First-principles data

Within a learned potential, on a structure that the potential relaxed and DFT didn't, Pt4Ge3P [Pm] is found to have a volume of the MLFF-optimized structure without DFT optimization of 15.83 Å³/atom, a formation energy from a machine-learning potential on its own relaxed structure without DFT relaxation of -0.391 eV atom⁻¹ and a MLIP energy above competing phases (MLIP-relaxed structure, no DFT relaxation) of 120 meV/atom.
Bi2 Mn12 O25 [I4/m] was studied in a learned potential, on a structure that the potential relaxed and DFT didn't, where its volume of the MLFF-optimized structure without DFT optimization equals 10.47 Å³/atom, its formation energy from a machine-learning potential on its own relaxed structure without DFT relaxation equals -1.830 eV atom⁻¹ and its MLIP energy above competing phases (MLIP-relaxed structure, no DFT relaxation) equals 1 meV/atom.
Within a learned potential, on a structure that the potential relaxed and DFT didn't, Ca1 Ni8 Pd1 Sr2 [R-3m] is found to have a volume of the MLFF-optimized structure without DFT optimization of 15.62 Å³/atom, a formation energy from a machine-learning potential on its own relaxed structure without DFT relaxation of -0.112 eV atom⁻¹ and a MLIP energy above competing phases (MLIP-relaxed structure, no DFT relaxation) of 43 meV/atom.
As2 La2 Si1 [P6<sub>3</sub>/mmc] was studied in a learned potential, on a structure that the potential relaxed and DFT didn't, where its volume of the MLFF-optimized structure without DFT optimization equals 24.97 Å³/atom, its formation energy from a machine-learning potential on its own relaxed structure without DFT relaxation equals -1.143 eV atom⁻¹ and its MLIP energy above competing phases (MLIP-relaxed structure, no DFT relaxation) equals 264 meV/atom.
Al1 Cl6 Tb1 [P4<sub>2</sub>nm] was studied in a learned potential, on a structure that the potential relaxed and DFT didn't, where its volume of the MLFF-optimized structure without DFT optimization equals 24.63 Å³/atom, its formation energy from a machine-learning potential on its own relaxed structure without DFT relaxation equals -2.156 eV atom⁻¹ and its MLIP energy above competing phases (MLIP-relaxed structure, no DFT relaxation) equals 71 meV/atom.
Al1 C1 N1 Si1 [Pmn2<sub>1</sub>] was studied in a learned potential, on a structure that the potential relaxed and DFT didn't, where its volume of the MLFF-optimized structure without DFT optimization equals 10.33 Å³/atom, its formation energy from a machine-learning potential on its own relaxed structure without DFT relaxation equals -0.941 eV atom⁻¹ and its MLIP energy above competing phases (MLIP-relaxed structure, no DFT relaxation) equals 54 meV/atom.
Cs1 Cu1 Te4 W1 [I-4] was studied in a learned potential, on a structure that the potential relaxed and DFT didn't, where its volume of the MLFF-optimized structure without DFT optimization equals 33.27 Å³/atom, its formation energy from a machine-learning potential on its own relaxed structure without DFT relaxation equals -0.331 eV atom⁻¹ and its MLIP energy above competing phases (MLIP-relaxed structure, no DFT relaxation) equals 84 meV/atom.
Ba1 Pt1 Zn1 [P4/nmm] was studied in a learned potential, on a structure that the potential relaxed and DFT didn't, where its volume of the MLFF-optimized structure without DFT optimization equals 24.44 Å³/atom, its formation energy from a machine-learning potential on its own relaxed structure without DFT relaxation equals -0.607 eV atom⁻¹ and its MLIP energy above competing phases (MLIP-relaxed structure, no DFT relaxation) equals 23 meV/atom.
Within a learned potential, on a structure that the potential relaxed and DFT didn't, Sm3S2F5 [Imm2] is found to have a volume of the MLFF-optimized structure without DFT optimization of 15.69 Å³/atom, a formation energy from a machine-learning potential on its own relaxed structure without DFT relaxation of -3.625 eV atom⁻¹ and a MLIP energy above competing phases (MLIP-relaxed structure, no DFT relaxation) of 128 meV/atom.
Cu10 Pt1 S12 [P-3m1] was studied in a learned potential, on a structure that the potential relaxed and DFT didn't, where its volume of the MLFF-optimized structure without DFT optimization equals 17.23 Å³/atom, its formation energy from a machine-learning potential on its own relaxed structure without DFT relaxation equals -0.146 eV atom⁻¹ and its MLIP energy above competing phases (MLIP-relaxed structure, no DFT relaxation) equals 126 meV/atom.
Bi2 K2 Ni1 [P4/mbm] was studied in a learned potential, on a structure that the potential relaxed and DFT didn't, where its volume of the MLFF-optimized structure without DFT optimization equals 29.59 Å³/atom, its formation energy from a machine-learning potential on its own relaxed structure without DFT relaxation equals -0.172 eV atom⁻¹ and its MLIP energy above competing phases (MLIP-relaxed structure, no DFT relaxation) equals 178 meV/atom.
In1 Nd1 Ni4 [P6<sub>3</sub>mc] was studied in a learned potential, on a structure that the potential relaxed and DFT didn't, where its volume of the MLFF-optimized structure without DFT optimization equals 14.82 Å³/atom, its formation energy from a machine-learning potential on its own relaxed structure without DFT relaxation equals -0.340 eV atom⁻¹ and its MLIP energy above competing phases (MLIP-relaxed structure, no DFT relaxation) equals 32 meV/atom.
Within a learned potential, on a structure that the potential relaxed and DFT didn't, Ba1 Pd3 [P6<sub>3</sub>/mmc] is found to have a volume of the MLFF-optimized structure without DFT optimization of 20.57 Å³/atom, a formation energy from a machine-learning potential on its own relaxed structure without DFT relaxation of -0.298 eV atom⁻¹ and a MLIP energy above competing phases (MLIP-relaxed structure, no DFT relaxation) of 214 meV/atom.
Within a learned potential, on a structure that the potential relaxed and DFT didn't, Al1 Ba1 Ir1 [P4/nmm] is found to have a volume of the MLFF-optimized structure without DFT optimization of 24.56 Å³/atom, a formation energy from a machine-learning potential on its own relaxed structure without DFT relaxation of -0.514 eV atom⁻¹ and a MLIP energy above competing phases (MLIP-relaxed structure, no DFT relaxation) of 150 meV/atom.
Within a learned potential, on a structure that the potential relaxed and DFT didn't, I1 La2 Ni1 [Pnma] is found to have a volume of the MLFF-optimized structure without DFT optimization of 27.30 Å³/atom, a formation energy from a machine-learning potential on its own relaxed structure without DFT relaxation of -0.638 eV atom⁻¹ and a MLIP energy above competing phases (MLIP-relaxed structure, no DFT relaxation) of 159 meV/atom.
Rh1 Te2 Zn1 [P3m1] was studied in a learned potential, on a structure that the potential relaxed and DFT didn't, where its volume of the MLFF-optimized structure without DFT optimization equals 23.81 Å³/atom, its formation energy from a machine-learning potential on its own relaxed structure without DFT relaxation equals -0.247 eV atom⁻¹ and its MLIP energy above competing phases (MLIP-relaxed structure, no DFT relaxation) equals 264 meV/atom.
Within a learned potential, on a structure that the potential relaxed and DFT didn't, Al3 La4 Si3 [P-3m1] is found to have a volume of the MLFF-optimized structure without DFT optimization of 25.13 Å³/atom, a formation energy from a machine-learning potential on its own relaxed structure without DFT relaxation of -0.616 eV atom⁻¹ and a MLIP energy above competing phases (MLIP-relaxed structure, no DFT relaxation) of 95 meV/atom.
N12 Si11 [I-43m] was studied in a learned potential, on a structure that the potential relaxed and DFT didn't, where its volume of the MLFF-optimized structure without DFT optimization equals 11.45 Å³/atom, its formation energy from a machine-learning potential on its own relaxed structure without DFT relaxation equals -1.074 eV atom⁻¹ and its MLIP energy above competing phases (MLIP-relaxed structure, no DFT relaxation) equals 68 meV/atom.
Within a learned potential, on a structure that the potential relaxed and DFT didn't, Ag3Al3P4O16 [P-1] is found to have a volume of the MLFF-optimized structure without DFT optimization of 11.13 Å³/atom, a formation energy from a machine-learning potential on its own relaxed structure without DFT relaxation of -2.415 eV atom⁻¹ and a MLIP energy above competing phases (MLIP-relaxed structure, no DFT relaxation) of 67 meV/atom.
In2 Mg1 Rh2 [I4/mmm] was studied in a learned potential, on a structure that the potential relaxed and DFT didn't, where its volume of the MLFF-optimized structure without DFT optimization equals 16.90 Å³/atom, its formation energy from a machine-learning potential on its own relaxed structure without DFT relaxation equals -0.383 eV atom⁻¹ and its MLIP energy above competing phases (MLIP-relaxed structure, no DFT relaxation) equals 138 meV/atom.
Al2 Ni3 Si1 [Cmcm] was studied in a learned potential, on a structure that the potential relaxed and DFT didn't, where its volume of the MLFF-optimized structure without DFT optimization equals 11.42 Å³/atom, its formation energy from a machine-learning potential on its own relaxed structure without DFT relaxation equals -0.590 eV atom⁻¹ and its MLIP energy above competing phases (MLIP-relaxed structure, no DFT relaxation) equals 30 meV/atom.
Within a learned potential, on a structure that the potential relaxed and DFT didn't, Hf2 K1 Mg1 Se6 [P-62m] is found to have a volume of the MLFF-optimized structure without DFT optimization of 27.14 Å³/atom, a formation energy from a machine-learning potential on its own relaxed structure without DFT relaxation of -1.362 eV atom⁻¹ and a MLIP energy above competing phases (MLIP-relaxed structure, no DFT relaxation) of 134 meV/atom.
Within a learned potential, on a structure that the potential relaxed and DFT didn't, B4 Fe1 Pr1 [Pbam] is found to have a volume of the MLFF-optimized structure without DFT optimization of 10.08 Å³/atom, a formation energy from a machine-learning potential on its own relaxed structure without DFT relaxation of -0.478 eV atom⁻¹ and a MLIP energy above competing phases (MLIP-relaxed structure, no DFT relaxation) of 35 meV/atom.
Within a learned potential, on a structure that the potential relaxed and DFT didn't, Re2 Si2 V1 [I4/mmm] is found to have a volume of the MLFF-optimized structure without DFT optimization of 13.26 Å³/atom, a formation energy from a machine-learning potential on its own relaxed structure without DFT relaxation of -0.386 eV atom⁻¹ and a MLIP energy above competing phases (MLIP-relaxed structure, no DFT relaxation) of 4 meV/atom.
Within a learned potential, on a structure that the potential relaxed and DFT didn't, B1 Ba2 O5 Sc1 [Ima2] is found to have a volume of the MLFF-optimized structure without DFT optimization of 13.76 Å³/atom, a formation energy from a machine-learning potential on its own relaxed structure without DFT relaxation of -3.333 eV atom⁻¹ and a MLIP energy above competing phases (MLIP-relaxed structure, no DFT relaxation) of 34 meV/atom.
Ir1 Pd2 Sc3 Sm3 [P-62m] was studied in a learned potential, on a structure that the potential relaxed and DFT didn't, where its volume of the MLFF-optimized structure without DFT optimization equals 22.75 Å³/atom, its formation energy from a machine-learning potential on its own relaxed structure without DFT relaxation equals -0.669 eV atom⁻¹ and its MLIP energy above competing phases (MLIP-relaxed structure, no DFT relaxation) equals 19 meV/atom.
Within a learned potential, on a structure that the potential relaxed and DFT didn't, NbGaAl4 [P4/nmm] is found to have a volume of the MLFF-optimized structure without DFT optimization of 16.13 Å³/atom, a formation energy from a machine-learning potential on its own relaxed structure without DFT relaxation of -0.248 eV atom⁻¹ and a MLIP energy above competing phases (MLIP-relaxed structure, no DFT relaxation) of 55 meV/atom.
F1 S1 Sm1 [Amm2] was studied in a learned potential, on a structure that the potential relaxed and DFT didn't, where its volume of the MLFF-optimized structure without DFT optimization equals 17.07 Å³/atom, its formation energy from a machine-learning potential on its own relaxed structure without DFT relaxation equals -3.305 eV atom⁻¹ and its MLIP energy above competing phases (MLIP-relaxed structure, no DFT relaxation) equals 23 meV/atom. When F1 S1 Sm1 (P4/nmm) is measured, the volume is 17.18 Å³/atom (diffraction).
Ba2 I2 Ir1 [R-3m] was studied in a learned potential, on a structure that the potential relaxed and DFT didn't, where its volume of the MLFF-optimized structure without DFT optimization equals 42.52 Å³/atom, its formation energy from a machine-learning potential on its own relaxed structure without DFT relaxation equals -0.827 eV atom⁻¹ and its MLIP energy above competing phases (MLIP-relaxed structure, no DFT relaxation) equals 530 meV/atom.
Within a learned potential, on a structure that the potential relaxed and DFT didn't, C3 Cu2 Ti3 V2 [R3m] is found to have a volume of the MLFF-optimized structure without DFT optimization of 11.73 Å³/atom, a formation energy from a machine-learning potential on its own relaxed structure without DFT relaxation of -0.481 eV atom⁻¹ and a MLIP energy above competing phases (MLIP-relaxed structure, no DFT relaxation) of 90 meV/atom.
Within a learned potential, on a structure that the potential relaxed and DFT didn't, Ga1 La1 Ni4 [P6/mmm] is found to have a volume of the MLFF-optimized structure without DFT optimization of 14.86 Å³/atom, a formation energy from a machine-learning potential on its own relaxed structure without DFT relaxation of -0.393 eV atom⁻¹ and a MLIP energy above competing phases (MLIP-relaxed structure, no DFT relaxation) of 62 meV/atom.
Within a learned potential, on a structure that the potential relaxed and DFT didn't, Ag2 Ca3 Si2 [Immm] is found to have a volume of the MLFF-optimized structure without DFT optimization of 23.28 Å³/atom, a formation energy from a machine-learning potential on its own relaxed structure without DFT relaxation of -0.296 eV atom⁻¹ and a MLIP energy above competing phases (MLIP-relaxed structure, no DFT relaxation) of 106 meV/atom.